DFT results

Task: estimate the LDA result for SrLaNS (space group R3m).
Answer: V/N 21.3 Å³/atom

Q: What does mBEEF give for vanadium germanide (V5Ge) (space group Cmmm) (P = 5 GPa)?
A: The V/N is 12.9 Å³/atom.

Q: What does vdW-DF give for TiIr (space group Cmmm)?
A: The V/N is 15.5 Å³/atom.
In experiments on TiIr (P4/mmm), the volume is 14.74 Å³/atom (diffraction).

Task: estimate the r²SCAN result for Pb4HgSTe4 (space group R3m).
Answer: V/N 41.7 Å³/atom

Q: What does r²SCAN give for hexagonal CoNiP?
A: The V/N is 10.5 Å³/atom.

Q: What does r²SCAN give for intermetallic Mg2Rh3In (space group Cmmm)?
A: The V/N is 15.3 Å³/atom.

Task: estimate the GGA-PBEsol result for ordered In0.25Ga0.75P0.75Sb0.25 (space group R3m).
Answer: V/N 23.3 Å³/atom

Task: estimate the PET-OMAD-S (machine-learned potential) result for Rb4HCl2Br (space group P2/m) (ε_[100] = -1%, uniaxial).
Answer: V/N 34.8 Å³/atom

Q: What does r²SCAN-L give for ordered Ba0.5Ca0.5 (space group P-3m1)?
A: The V/N is 51.7 Å³/atom.

Task: estimate the r²SCAN result for lithium peroxide (space group P-62m) (ε_[1-100] = +3%, uniaxial).
Answer: V/N 8.2 Å³/atom
Measurements on unstrained LiO (P63/mmc) find a volume of 8.47 Å³/atom (diffraction).

Task: estimate the WC result for ordered Mg0.25Cd0.25Zn0.5Te0.5S0.5 (space group P2).
Answer: V/N 25.6 Å³/atom

Task: estimate the PET-OMAD-S (machine-learned potential) result for AuCu2VSe4 (space group P-42m).
Answer: V/N 22.7 Å³/atom

Task: estimate the HSE06 result for LaNi2P2 (space group I4/mmm) (at 5 GPa).
Answer: V/N 14.6 Å³/atom
In experiments on LaNi2P2 (I4/mmm) at ambient pressure, the volume is 15.47 Å³/atom (diffraction).

Task: estimate the r²SCAN+SOC result for ordered GeS0.5Se0.5 (space group I4_1/amd) (P = 2 GPa).
Answer: V/N 20.3 Å³/atom

Q: What does LDA give for GeSbSe3 (space group R-3)?
A: The V/N is 25.1 Å³/atom.

Task: estimate the PET-OMat-S+D3(BJ) (machine-learned potential) result for KGaGeSeS3 (space group P1).
Answer: V/N 27.2 Å³/atom